First-principles data

We ran PBE+D3(BJ) on Cs2SnI6 (Fm-3m) (+2% uniaxial strain along [001]) (remark: without LO-TO splitting) and found that its highest zone-center phonon frequency is 151 cm-1.

We ran rigid-ion Morse (force field) on cubic perovskite calcium titanium oxide (at 3 GPa) (remark: without LO-TO splitting) and found that its highest zone-center phonon frequency is 772 cm-1.

We ran PET-OMAD-S (machine-learned potential) on Al5InN6 (P31m) (+3% biaxial strain in the (0001) plane) (remark: without LO-TO splitting) and found that its highest zone-center phonon frequency is 704 cm-1.

We ran PET-MAD-S 1.6 (machine-learned potential) on W2MoSe9 (Cmmm) (remark: without LO-TO splitting) and found that its highest zone-center phonon frequency is 268 cm-1.

When BaAuInAs$_2$ (barium gold indium arsenide) (P3m1) (-3% uniaxial strain along [0001]) is calculated with MACE-MPA-0 (machine-learned potential) (remark: without LO-TO splitting), the highest zone-center phonon frequency is 171 cm-1.

When MgSnPAs (R3m) is calculated with PET-MAD-S 1.6 (machine-learned potential) (remark: without LO-TO splitting), the highest zone-center phonon frequency is 331 cm-1.

When a sheet of SnS2 is calculated with PET-OMAD-S (machine-learned potential) (remark: without LO-TO splitting), the highest zone-center phonon frequency is 351 cm-1.

We ran PET-OMAD-S (machine-learned potential) on SrTiPt$_2$Ga$_2$ intermetallic (Imm2) (remark: without LO-TO splitting) and found that its highest zone-center phonon frequency is 235 cm-1.

We ran SevenNet-0 (machine-learned potential) on GeSn$_2$N$_4$ (Pm) (remark: without LO-TO splitting) and found that its highest zone-center phonon frequency is 763 cm-1.

When La$_3$InSi (lanthanum indium silicide) (Pm$\bar{3}$m) is calculated with PET-OMat-S (machine-learned potential) (remark: without LO-TO splitting), the highest zone-center phonon frequency is 270 cm-1.

When Zn$_2$STe (P$\bar{4}$m2) is calculated with PBE+D3 (remark: without LO-TO splitting), the highest zone-center phonon frequency is 264 cm-1.

When Ba$_2$LaTaO$_6$ (barium lanthanum tantalum oxide) (R$\bar{3}$) is calculated with LDA (remark: without LO-TO splitting), the highest zone-center phonon frequency is 793 cm-1.

When SnGeSeTe (R3m) (+3% uniaxial strain along [0001]) is calculated with LDA (remark: without LO-TO splitting), the highest zone-center phonon frequency is 179 cm-1.

We ran PET-OMAD-S (machine-learned potential) on cubic cadmium(II) telluride (remark: without LO-TO splitting) and found that its highest zone-center phonon frequency is 143 cm-1. Experiment gives it a highest zone-centre phonon of 141 cm⁻¹ (Raman scattering).

We ran LDA on zinc-blende ZnTe (+2.4% biaxial strain in the (001) plane) (remark: without LO-TO splitting) and found that its highest zone-center phonon frequency is 187 cm-1. In experiments on unstrained ZnTe (F-43m), the highest zone-centre phonon is 176.8 cm⁻¹ (inelastic neutron scattering at room temperature).

We ran PET-OMat-S (machine-learned potential) on Pt3Al (Pm-3m) (on the lattice of Pt3Ni) (remark: without LO-TO splitting) and found that its highest zone-center phonon frequency is 223 cm-1.

When Hf$_2$Ag intermetallic (I4/mmm) (+1.5% biaxial strain in the (001) plane) is calculated with PBEsol (remark: without LO-TO splitting), the highest zone-center phonon frequency is 161 cm-1.

When rock-salt lead(II) telluride (Fm$\bar{3}$m) is calculated with WC (remark: without LO-TO splitting), the highest zone-center phonon frequency is 44 cm-1. In the lab, it shows a highest zone-centre phonon of 18 cm⁻¹ (rock salt, 5 K, optical spectroscopy).

When K2PtC2 (P-3m1) is calculated with PBE (remark: without LO-TO splitting), the highest zone-center phonon frequency is 1782 cm-1. Measurements on it find a highest zone-centre phonon of 1840 cm⁻¹ (powder, Raman).

We ran PBEsol on BST 50/50 (Amm2) (-3% uniaxial strain along [001]) (remark: without LO-TO splitting) and found that its highest zone-center phonon frequency is 701 cm-1.

When Hf5NbC4 (P-3m1) is calculated with MACE-MPA-0 (machine-learned potential) (remark: without LO-TO splitting), the highest zone-center phonon frequency is 591 cm-1.

We ran PBEsol on GeSiO$_4$ (C222$_1$) (-1% uniaxial strain along [001]) (remark: without LO-TO splitting) and found that its highest zone-center phonon frequency is 1091 cm-1.

We ran PBE on KMgLaTeO$_6$ (F$\bar{4}$3m) (remark: without LO-TO splitting) and found that its highest zone-center phonon frequency is 761 cm-1.

When Al$_6$P$_5$As (P3m1) is calculated with GFN1-xTB (tight binding) (remark: without LO-TO splitting), the highest zone-center phonon frequency is 431 cm-1.